DFT results

intermetallic KGaHg2 (F-43m) by PET-MAD-S 1.6 (machine-learned potential) -> lowest zone-center optical phonon frequency (negative if imaginary) 49.62 1/cm
In3GaN2As2 (P-4m2) by PET-OMAD-S (machine-learned potential) -> bulk modulus 85 GPa
Ba2SnTiO6 (barium tin titanium oxide) (Fm-3m), ε_biax = -1% in the (001) plane by PBE -> average volume per atom 14 Å^3/atom
PtMoSe3Te (P3m1) by SCAN -> near-Fermi-level density of states (DOS, window half-width ≈ 0.2 eV) 0.405 states/eV per atom
AlBN2 (P3m1) by PBEsol -> calculated band gap 4.0 eV
rock-salt lead(II) selenide by GFN1-xTB (tight binding) -> average volume per atom 26 Å^3/atom [experiment: volume = 28.71 Å³/atom (diffraction)]
In4As3Sb (Amm2) by PET-MAD-S 1.6+D3(BJ) (machine-learned potential) -> θD^el 212.4 K
CuAlSn2O6 (Pmm2) by MACE-MPA-0 (machine-learned potential) (remark: without LO-TO splitting) -> highest-frequency Γ mode without LO–TO splitting 688 1/cm
1T-platinum ditelluride, ε_biax = -1% in the (10-10) plane by PBEsol -> average volume per atom 25 Å^3/atom [experiment: unstrained PtTe2 (P-3m1): volume = 24.43 Å³/atom (diffraction)]
GeZrSi2O8 (Amm2), at a pressure of 1.5 GPa by PBEsol -> average volume per atom 10 Å^3/atom
rock-salt sodium bromide (Fm-3m), at a pressure of 6 GPa by PBE -> total (electronic + ionic) dielectric constant 5 [experiment: NaBr (NaCl structure, Fm-3m) at ambient pressure: static permittivity = 5.99]
Ba2CdB6O12 (R-3), shear strain of +3% between the [1-100] and [0001] directions by PBE -> average distance from each atom to its closest neighbor 1.542 Å, distance from barium to the closest atom in its first coordination shell 2.787 Å, longest Ba bond length in the first coordination shell 3.018 Å
Hf3ZrO8 (Amm2), +0.8% biaxial strain in the (100) plane by PBEsol -> energy difference ΔE with respect to the unstrained lattice 1.175 meV/atom, mean in-plane normal stress in the tension-positive convention 2.363 GPa
hexagonal WC (P-6m2) by LDA -> average volume per atom 10 Å^3/atom [experiment: volume = 10.38 Å³/atom (300 K, diffraction)]
3C-carborundum, +0.75% uniaxial strain parallel to [110] by PBEsol -> direction-averaged hole mass mh (harmonic mean) 0.491 m₀, energy difference ΔE with respect to the unstrained lattice 0.766 meV/atom, uniaxial stress (tension positive) 3.363 GPa [experiment: unstrained SiC (3C, F-43m): hole mass = 0.45 m_e]
Ge2ZrTiO6 (Pmm2), at 3 GPa by PET-MAD-S 1.6 (machine-learned potential) -> average volume per atom 13 Å^3/atom